DFT results

According to PBEsol, C2 Ni1 Y1 in Amm2 (-2% biaxial strain in the (001) plane) has a volume of 11.5 Å³ per atom. At the PBE level, 3C-SiC (-1% biaxial strain in the (001) plane) shows a volume of 10.4 Å³ per atom. In the lab, unstrained SiC (F-43m) shows a volume of 10.35 Å³/atom (diffraction). At the r2SCAN level, BaSrHfTiO6 in P4/nmm (-2.25% biaxial strain in the (001) plane) shows a volume of 12.9 Å³ per atom. According to GFN1-xTB (tight binding), ordered In$_{0.5}$Ga$_{0.5}$N in P3m1 (+2.4% uniaxial strain along [0001]) has a volume of 15.1 Å³ per atom. At the PBE+D2 level, MoSeTe in P63mc (-1% biaxial strain in the (0001) plane) shows a volume of 22.5 Å³ per atom. At the PBEsol level, Ba1 Ca1 O6 Ti2 in Pm (at 12 GPa) shows a volume of 11.4 Å³ per atom. At the PBEsol level, Zr2MoN3 in P-3m1 (+1% biaxial strain in the (0001) plane) shows a volume of 11.2 Å³ per atom. According to MACE-MPA-0 (machine-learned potential), Ir1 O4 Ta1 in P2$_1$/c (at 10 GPa) has a volume of 10.2 Å³ per atom. According to r2SCAN, As6 Ga3 In4 P1 in R3m has a volume of 25.6 Å³ per atom. At the PW91 level, Ge1 Pd6 Si2 in P-6 (at 3 GPa) shows a volume of 14.6 Å³ per atom. At the SevenNet-l3i5 (machine-learned potential) level, O5 V1 W1 in Pmn2$_1$ shows a volume of 13.4 Å³ per atom. According to LDA, C3 Si3 Sn2 Ta2 in R3m has a volume of 15.1 Å³ per atom. At the non-SCC DFTB (tight binding) level, O2 Si1 in Cc (at 4 GPa) shows a volume of 12.2 Å³ per atom. In experiments on O2 Si1 (Cc) at ambient pressure, the volume is 14.74 Å³/atom (diffraction). According to PET-MAD-S 1.6 (machine-learned potential), ordered Si$_{0.5}$Sn$_{0.5}$ in Ama2 has a volume of 27.2 Å³ per atom. According to rigid-ion Morse (force field), geikielite (MgTiO$_3$) in R-3 (-2% biaxial strain in the (0001) plane) has a volume of 10.3 Å³ per atom. Experiment gives unstrained MgTiO3 (R-3) a volume of 10.25 Å³/atom (diffraction). At the PET-OMat-S (machine-learned potential) level, Al1 Nb1 in Cmme shows a volume of 17.2 Å³ per atom.